Calculated properties

HSE06+D3 gives trigonal Ga₆TeSe₂S₃ (space group P3m1) a cell volume per atom of 24.4 A^3/atom.

r²SCAN gives trigonal Ga₄NP₃ (space group P3m1) (-1% uniaxial strain parallel to [11̄00]) a cell volume per atom of 17.9 A^3/atom.

r2SCAN+D3(BJ) predicts that trigonal VPt₂Se₃Te₃ (space group P3m1) has a cell volume per atom of 22.9 A^3/atom.

In experiments on Y2O3 (Ia-3) at ambient pressure, the volume is 14.90 Å³/atom (295 K, diffraction). r²SCAN gives Gd2S3-type Y₂O₃ (space group Pnma) (at 5 gigapascals) a cell volume per atom of 12.4 A^3/atom.

PET-OMAD-S (machine-learned potential) gives Zr2Pd2InP (space group I-42d) a cell volume per atom of 19.3 A^3/atom.

r2SCAN+rVV10 gives trigonal HfWSe₂Te₂ (space group P3m1) (at 1.5 gigapascals) a cell volume per atom of 24.4 A^3/atom.

GGA-PBEsol predicts that tetragonal Ag₄CuAuBi₂Te₈ (space group I4̄m2) has a cell volume per atom of 27.1 A^3/atom.

r²SCAN gives cubic TaFe (space group Pm3̄m) (parallel spin alignment) a cell volume per atom of 14.4 A^3/atom.

GGA-PBEsol predicts that tetragonal Nb₂Co₂GaBi (space group I4̄2d) has a cell volume per atom of 16.6 A^3/atom.

r²SCAN predicts that hexagonal Ta₂NbN₃ (space group P6̄) has a cell volume per atom of 11.4 A^3/atom.

EAM (force field) predicts that orthorhombic TaWCo₆ (space group Pmm2) has a cell volume per atom of 12.2 A^3/atom.

r2SCAN+D3(BJ) predicts that monoclinic LiCdI₃ (space group C2/m) has a cell volume per atom of 36.8 A^3/atom.

GGA-PBEsol gives tetragonal BaPd₂Sb₂ (space group I4/mmm) (+2.4% uniaxial strain parallel to [100]) a cell volume per atom of 24.4 A^3/atom.

optPBE-vdW gives orthorhombic Mn₂N (space group Pbcn) (AFM, alternating (100) planes) a cell volume per atom of 9.2 A^3/atom.

r2SCAN+D3(BJ) predicts that triclinic C₁₆H₄Cl₄P₄ (space group P1̄) has a cell volume per atom of 14.6 A^3/atom.

r²SCAN predicts that rhombohedral Ge₃Sn₄C₃ (space group R3m) (at 10 gigapascals) has a cell volume per atom of 17.3 A^3/atom.